DFT results

| formula | symmetry | case | experimental value | functional | remark | result |
|---|---|---|---|---|---|---|
| Ti2ZrGeO8 | I-42m, No. 121 | - | - | revTPSS | doubtful: it includes the strain energy of another functional's geometry | formation energy -2.73 eV per atom |
| PbHg4S5 | P3m1 | - | - | PET-OMAD-S (machine-learned potential) | without LO-TO splitting | top zone-centre optical mode 277 1/cm |
| Sr2Zn2InGa5 | C2, No. 5 | - | - | BLYP | - | DOS near EF (about ±0.2 eV) 0.377 states/eV per atom |
| C4Br6 | C2/m | - | - | r2SCAN+D3(BJ) | - | density ρ 2.801 g cm⁻³; mean nearest-neighbour (NN) spacing 1.702 Å; length of lattice vector a 9.210 Å; lattice constant b 12.12 Å; unit cell dimension c 5.997 Å; lattice angle β of the conventional cell 111.0 degrees |
| Mo3TaS7Te | Pm, No. 6 | - | - | r2SCAN+D3(BJ) | - | DOS near EF (about ±0.4 eV) 0.289 states/eV per atom |
| silver thioarsenate | Pmn21, No. 31 | +2% (100) biaxial strain | unstrained Ag3AsS4 (Pmn21): volume 22.33 Å³/atom (diffraction) | PBEsol | - | mean atomic volume 22.1 Å³/atom |
| Mo2IrCo5 | Amm2 | +1.5% shear strain between [010] and [100] | - | PET-OMat-S (machine-learned potential) | - | E(ε) − E(0) 0.898 meV per atom; shear stress σs 1.606 GPa |
| K2CdSiTe4 | Fmm2, No. 42 | +2.25% (010) biaxial strain | - | r2SCAN+rVV10 | doubtful | electron band mass 0.61 m_e |
| Lu2NiO4 | Fmmm, No. 69 | - | - | HISS | - | mean atomic volume 11.5 Å³/atom |
| Ti2TaRh | Ama2, No. 40 | - | - | MGGAC | - | DOS near EF (about ±0.2 eV) 1.019 states/eV per atom |
| neptunium tetrabromide | I41/amd, No. 141 | - | - | OFR2 | - | total magnetic moment per atom 0.60 μ_B/atom |
| BaCaMnCoO5 | I4/mmm, No. 139 | uniaxial [001] strain of -1% | - | HSE06 | doubtful: the run may have ended in a false, metastable or unconverged electronic or spin state | computed E_gap 0.00 eV |
| Cu2GeSb2 | I-42d, No. 122 | - | - | revTPSS | - | DOS near EF (about ±0.2 eV) 0.133 states/eV per atom |
| Hf3Ru4Zn | R-3m, No. 166 | - | - | WC | - | DOS near EF (about ±0.2 eV) 0.507 states/eV per atom |
| CuWS4 | P2/c, No. 13 | pressure: 2 GPa | - | OFR2 | - | DOS near EF (about ±0.4 eV) 0.489 states/eV per atom |
| Ir3Fe3Cu2 | Cmmm, No. 65 | - | - | r²SCAN | - | density ρ 13.96 g cm⁻³; mean nearest-neighbour (NN) spacing 2.584 Å; length of lattice vector a 7.091 Å; lattice constant b 7.639 Å; unit cell dimension c 3.825 Å; mean distance between the iridium site and the 12 closest atoms 2.644 Å |
| HfZnPd6 | P4/mmm, No. 123 | - | - | PBEsol+DMFT | - | largest paramagnetic-state d-shell local moment at long times 0.043 Bohr magnetons; largest instantaneous d-shell magnetic moment 0.557 Bohr magnetons; quasiparticle mass renormalisation 1.015 |
| W3MnSe8 | R-3m | - | - | OFR2 | - | DOS near EF (about ±0.4 eV) 0.535 states/eV per atom; spin polarization near EF 12.63 %; maximum spin magnetic moment on a single atom 3.153 Bohr magnetons |
| SrPbCl6 | R-3m, No. 166 | - | - | PBEsol | - | electron band mass 0.31 m_e |
| Zn6S2Te3Se | P1 | - | - | HSE06 | - | computed lowest direct band-gap energy E_dir 2.156 eV |
| Zn6S3Se2Te | R3m, No. 160 | +3% [0001]/[1-100] shear strain | - | r²SCAN | - | E(ε) − E(0) 1.646 meV per atom; shear stress σs 0.787 GPa |
| Ag3Zn | Fm-3m, No. 225 | - | - | PET-OMAD-S (machine-learned potential) | - | formation energy -0.01 eV per atom |
| Ca4ZnCu5Ga2 | Amm2, No. 38 | - | - | r2SCAN+D3(BJ) | - | DOS near EF (about ±0.4 eV) 0.410 states/eV per atom |
| SrMg2La | Fm-3m, No. 225 | - | - | PET-OMat-S (machine-learned potential) | - | bulk modulus B0 26 GPa |
| Na2MnSnO4 | P2/m, No. 10 | ferromagnetic (100) planes stacked antiferromagnetically | - | HSE06 | - | computed E_gap 1.72 eV |
| CaSnBr4 | C2/m | - | - | rev-vdW-DF2 | - | length of lattice vector a 14.50 Å; lattice constant b 4.262 Å; unit cell dimension c 7.481 Å; density ρ 3.993 g cm⁻³; mean nearest-neighbour (NN) spacing 2.920 Å; lattice angle β of the conventional cell 120.6 degrees |
| KFeAlH6 | P312, No. 149 | constrained to the KOsAlH6 lattice | - | HSE06 | - | computed E_gap 3.47 eV |
| Ba2ZrPbO6 | C2/m, No. 12 | - | - | r²SCAN | - | density ρ 7.280 g cm⁻³; mean nearest-neighbour (NN) spacing 2.235 Å; length of lattice vector a 10.38 Å; lattice constant b 5.995 Å; unit cell dimension c 6.015 Å; lattice angle β of the conventional cell 125.4 degrees |
| AlB3P3As | Cm, No. 8 | - | - | HLE17 | - | electron band mass 0.38 m_e |
| Be8HfNb3 | Fmmm, No. 69 | - | - | r²SCAN | - | formation energy -0.21 eV per atom |
| CdCN2 | R-3m | -2.4% biaxial strain in the (0001) plane | - | r²SCAN | - | computed E_gap 2.73 eV |
| Cd5SSeTe3 | R3m, No. 160 | - | - | PBEsol | doubtful: the gap is so narrow that the bands may be crossed or inverted | computed lowest direct band-gap energy E_dir 0.117 eV |